Calculated properties

[r2SCAN] Hg2SnS4 (No. 82): volumetric mass density = 5.94 g/cc, energy relative to competing phases = 44 meV atom⁻¹, cohesive energy Ec = 2.57 eV/atom
[r2SCAN] tetragonal KSbF6 (No. 132): clamped-ion permittivity ε∞ computed with the r2SCAN functional = 1.89
[r2SCAN+U+rVV10] CoPtI6 (No. 5): formation energy = -0.23 eV/atom
[r2SCAN+rVV10] Rb2PdC4 (No. 164): volumetric mass density = 2.87 g/cc, energy relative to competing phases = 263 meV atom⁻¹, cohesive energy Ec = 5.05 eV/atom
[r2SCAN] LiTiO2 (No. 5): volumetric mass density = 4.11 g/cc, cohesive energy Ec = 5.84 eV/atom, density of states at the Fermi level = 0.189 per eV per atom; vs measured: LiTiO2 (Fm-3m): density 3.8 g/cm³ (powder, cubic, disordered Li and Ti)
[a learned potential, which relaxed it where DFT didn't] BaAlF5 (Pnma): volume V from ML-potential-only geometry optimization = 14.49 Å^3/atom, MLIP formation energy of the MLIP-relaxed structure = -4.088 eV/atom, energy relative to competing phases after MLIP-only relaxation = 18 meV atom⁻¹
[PBE] Cs2CaF4 (No. 139): formation energy = -3.23 eV/atom
[r2SCAN+rVV10] Ra2SbI (No. 166): volumetric mass density = 5.91 g/cc, energy relative to competing phases = -19 meV atom⁻¹, cohesive energy Ec = 3.45 eV/atom
[r2SCAN] Na3Bi2(PO4)3 (P63/m): volumetric mass density = 4.65 g/cc, energy relative to competing phases = 54 meV atom⁻¹, cohesive energy Ec = 4.78 eV/atom
[r2SCAN] CuFe2O4 (No. 11): mean atomic volume = 10.7 Å^3/atom
[PBE] LaMnSbO (No. 129): site magnetic moment (max.) = 3.61 μB, saturation magnetisation μ_0M_s = 0.00 T, FM stabilisation energy against the most favourable competing order = -357 meV per magnetic atom; vs measured: ordered moment 3.45 μB (for Mn, at about 2 K, by neutron diffraction, on a powder)
[PBEsol+DMFT at 600 K, paramagnetic] Mn2RuBr7 (No. 12): largest DMFT instantaneous on-site magnetic moment (z component) = 4.87 μB, largest long-lived local moment along one axis in paramagnetic DMFT = 4.9 μB
[r2SCAN+rVV10] MnCuP (P42/mmc): formation energy = -0.37 eV/atom
[r2SCAN] SmPt2In7 (I4/mmm): volumetric mass density = 9.66 g/cc, energy relative to competing phases = -14 meV atom⁻¹, density of states at the Fermi level = 0.27 per eV per atom
[r2SCAN+rVV10] CsRbZrI6 (No. 118): net magnetization = 0.00 μ_B/atom
[HSE06] Mg2ZnN2 (No. 137): mean atomic volume = 12.2 Å^3/atom
[DD-r2SCANH] Be(BF4)F (No. 159): minimum direct energy gap less the fundamental gap with the dielectric-dependent hybrid DD-r²SCANH = 0.00 eV
[r2SCAN+rVV10] As2S3 (No. 8): calculated band gap Eg = 1.66 eV; vs measured: As2S3 (amorphous): optical gap 2.39 eV (298 K, approximate)
[r2SCAN+U+rVV10] o-LiMnO2: mean atomic volume = 9.1 Å^3/atom; vs measured: volume 9.17 Å³/atom (diffraction)
[HSE06] SrHf3O4N2 (No. 1): calculated direct band gap = 5.00 eV
[r2SCAN+U] NiHfF6 (No. 148): mean atomic volume = 14.1 Å^3/atom
[PBE] Lu(CN2)Cl (Cccm): net magnetization = 0.00 μ_B/atom
[r2SCAN] Na2NiTiO4 (No. 10): net magnetization = 0.00 μ_B/atom
[HSE06] AgFe3Se5 (P1): mean atomic volume = 25.0 Å^3/atom